First-principles data

trigonal Hf4Si2CN (space group #164) by SOGGA => calculated VBM–CBM gap 0.00 eV
monoclinic CaMg3Ge8O20 (space group #6) by SG4 => strong-absorption edge at α = 10 × 10⁴ cm⁻¹ 4.481 eV, reflectance R at λ = 589 nm 11.56 %, index of refraction n for 589 nm light 2.030, extinction coefficient k at 589 nm 0.000, index of refraction n for 193 nm light 2.242, extinction coefficient k at 193 nm 0.526
PbI2 (space group Pnma) by PBEsol => compression modulus 10 GPa [measured: PbI2 (CdI2 type, P-3m1): bulk modulus = 15.44 GPa (298 K, adiabatic, Hill average of single-crystal elastic constants, Brillouin scattering)]
tetragonal GdAgOSe (space group #129) by r2SCAN => magnetic moment per atom 1.75 μB/atom
monoclinic ZnSiPSb (space group #9) by PBEsol => mean distance between the antimony site and the 4 closest atoms 2.593 Å
In3BN2P2 (space group P3m1) by TM => V/N 16.8 Å^3/atom
orthorhombic Ag2PbS3 (space group #36) by HSE06 => calculated VBM–CBM gap 0.26 eV
Ti8Co6PdPt (space group P2/m) by PBEsol (remark: doubtful) => near-Fermi-level density of states (DOS, window half-width ≈ 0.4 eV) 1.210 states/eV per atom, near-E_F spin polarization 2.19 %, largest local magnetic moment (spin contribution) 0.700 Bohr magnetons
Zr4AgC2Bi (space group P-6m2) by r2SCAN => formation energy from the elements -0.66 eV/atom
Y3Cu4Ge4 (space group Immm) by PBEsol => formation energy from the elements -0.70 eV/atom
Ni2AgCuIn2 (space group P-6m2) by HSE06 => near-Fermi-level density of states (DOS, window half-width ≈ 0.2 eV) 0.361 states/eV per atom
C2F4 (space group P21/c) by DD-PBE0 => calculated VBM–CBM gap 9.75 eV
tetragonal CrCo2PdN (space group #123) by r2SCAN => calculated density 8.513 g/cm3, average nearest-neighbour interatomic distance 2.069 Å, lattice constant a 3.797 Å, lattice constant c 3.927 Å, mean distance between the chromium site and the 2 closest atoms 1.964 Å
tetragonal Zr2Nb2FeCo (space group #90) by r2SCAN => near-Fermi-level density of states (DOS, window half-width ≈ 0.4 eV) 1.151 states/eV per atom
tetragonal iron oxyfluoride (space group #92) by LDA (remark: not the ground state) => near-Fermi-level density of states (DOS, window half-width ≈ 0.4 eV) 0.843 states/eV per atom, near-E_F spin polarization -49.51 %, largest local magnetic moment (spin contribution) 3.965 Bohr magnetons [measured: FeOF (tetragonal, P42/mnm): ordered moment = 4.8 μB (for Fe, neutron diffraction)]
orthorhombic dichlorodifluoromethane (space group #43) by rev-vdW-DF2 => V/N 19.0 Å^3/atom
scheelite-type CaMoO4 (space group I41/a), +1.6% biaxial strain in the (100) plane by r2SCAN => hole effective mass (harmonic mean over directions) 2.169 m_0, strain energy per atom 2.467 meV/atom, direction-averaged in-plane stress σ_ip (positive for tension) 2.137 GPa
InBi2Te4 (space group R3m), R3m order with 30% unlike pairs by r2SCAN+D3(BJ) => near-Fermi-level density of states (DOS, window half-width ≈ 0.4 eV) 0.322 states/eV per atom, E − E(R-3m order, 40% unlike pairs) 11.12 meV/atom
triclinic Pt7Ni4 (space group #2) by PBEsol => magnetic moment per atom 0.42 μB/atom
AuCu (space group Pm-3m), on the lattice of PdCu by r2SCAN => average nearest-neighbour interatomic distance 2.584 Å, mean distance between the gold site and the 8 closest atoms 2.584 Å
trigonal CuGaP2Se6 (space group #163) by rMS-RPBEl => calculated minimum direct band gap 0.546 eV
rhombohedral ZnAl4As4Te (space group #160), in the unit cell of ZnAl4As4Se by r2SCAN => compression modulus 84 GPa
rhombohedral Sc4AuAg2In (space group #166) by PBEsol => compression modulus 94 GPa
CaYCo2Ga (space group Imm2) by PBEsol => near-Fermi-level density of states (DOS, window half-width ≈ 0.2 eV) 0.861 states/eV per atom, Hill shear modulus 36.88 GPa, Young's modulus (Voigt–Reuss–Hill average) 97.27 GPa, Poisson's ratio (Voigt–Reuss–Hill average) 0.319, longitudinal wave speed c_L in a polycrystal 4.843 km/s, polycrystalline transverse sound velocity 2.498 km/s
Hf2ZrNi4Si4 (space group Immm), +2% uniaxial strain along [001], other dimensions held by HSE06 => calculated VBM–CBM gap 0.00 eV
orthorhombic PbZrSe3 (space group #62) by r2SCAN => formation energy from the elements -1.21 eV/atom
orthorhombic aluminum tetraoxycarbide (space group #36) by r2SCAN => formation energy from the elements -2.57 eV/atom [measured: formation enthalpy = -2303 kJ/mol (powder, 298.15 K, vapour pressure measurements)]
rhombohedral Cu2NbVO6 (space group #146), uniaxial strain ε = -4.5% along [0001] by mBJ (remark: doubtful) => hole effective mass (harmonic mean over directions) 3.898 m_0
trigonal Hf2WSe3Te3 (space group #156) by r2SCAN+rVV10 (remark: doubtful: two programs disagree under rev-vdW-DF2) => lattice constant c 19.61 Å
Sr2FeWO6 (space group Fm-3m), spins alternating (111) planes by HSE06 (remark: doubtful: the run may have ended in a false, metastable or unconverged electronic or spin state) => magnetic moment per atom 0.00 μB/atom
monoclinic C10H4F3NO2S (space group #14), under an applied pressure of 6 GPa by r2SCAN+D3(BJ) => lowest q = 0 optical phonon frequency ν_opt (minus sign if imaginary) 29.32 cm-1
monoclinic In5Te6 (space group #12) by PET-OMAD-S (machine-learned potential) (remark: without LO-TO splitting) => maximum zone-center phonon frequency (no LO-TO splitting) 142 cm-1